Computed values

## WGeSi (No. 8), under uniaxial strain of -3% in the [010] direction
SevenNet-l3i5 (machine-learned potential) results
average volume per atom: 14.4 A^3/atom

## Zn2CdSe3 (No. 36)
PBEsol+D3(BJ) results
remark: doubtful: it includes the strain energy of another functional's geometry
formation enthalpy: -0.55 eV per atom

## Bi2SbS3 (No. 164)
PET-OMat-S (machine-learned potential) results
average volume per atom: 24.7 A^3/atom

## ordered IrGe0.5Si0.5 (No. 31), [100] axis strained by -3%, remaining dimensions unchanged
r²SCAN results
calculated E_gap: 0.00 eV

## AgCuAl2 (No. 25), under uniaxial strain of +1.5% in the [001] direction
r²SCAN results
density of states N(E) averaged over approximately E_F ± 0.2 eV: 0.229 states/eV per atom
mean magnitude of the group velocity on the Fermi surface: 8.515 10⁵ m/s
strain energy: 0.911 meV/atom
uniaxial stress (+ tensile, − compressive): 1.523 GPa

## BiGe2SbTe5 (P3m1)
optB88-vdW results
calculated minimum direct band gap: 0.406 eV

## ordered HgS0.5Se0.5 (No. 156), under uniaxial strain of -1% in the [0001] direction
Stillinger-Weber (force field) results
remark: without LO-TO splitting
ω_max(Γ): 340 1/cm

## CuAlCr4S8 (No. 216)
LDA results
maximum spin magnetic moment on a single atom: 3.006 Bohr magnetons
experiment: ordered moment 2.2 μB (for Cr, 2 K, powder neutron diffraction)

## B2 NiGa (Pm-3m)
GGA-PBE results
average volume per atom: 12.4 A^3/atom
experiment: volume 12.09 Å³/atom (diffraction)

## La2ScAlO6 (No. 123), under an applied pressure of 3 GPa
GGA-PBEsol results
ΔV/V_0: -1.533 %

## Li2FeCoP2 (No. 115), +0.5% biaxial strain parallel to (001)
CHGNet 0.3.0 (machine-learned potential) results
average volume per atom: 12.9 A^3/atom

## Ba2NiMoSe6 (Fm-3m), at 1.5 GPa
GGA-PBEsol results
remark: doubtful
spin polarisation near the Fermi level: 18.07 %
maximum spin magnetic moment on a single atom: 0.776 Bohr magnetons

## MgCdZn2Te4 (No. 6)
GGA-PBEsol results
calculated density: 5.242 g/cm^3
average nearest-neighbor distance ⟨d_NN⟩: 2.672 angstrom
lattice constant a: 7.231 angstrom
b lattice parameter: 4.407 angstrom
unit-cell edge length c: 7.733 angstrom
lattice angle β of the conventional cell: 90.06 degrees

## CO2 (No. 136)
LDA results
average volume per atom: 8.2 A^3/atom
experiment: CO2 (Pa-3): volume 14.82 Å³/atom (150 K, diffraction)

## CdS (P63/mmc)
GGA-PBE results
average volume per atom: 21.1 A^3/atom
experiment: CdS (F-43m): volume 24.81 Å³/atom (diffraction)

## 3R-CuAlO2, +2.4% biaxial strain parallel to (0001)
GGA-PBE results
strain perpendicular to the (0001) plane: -0.756 %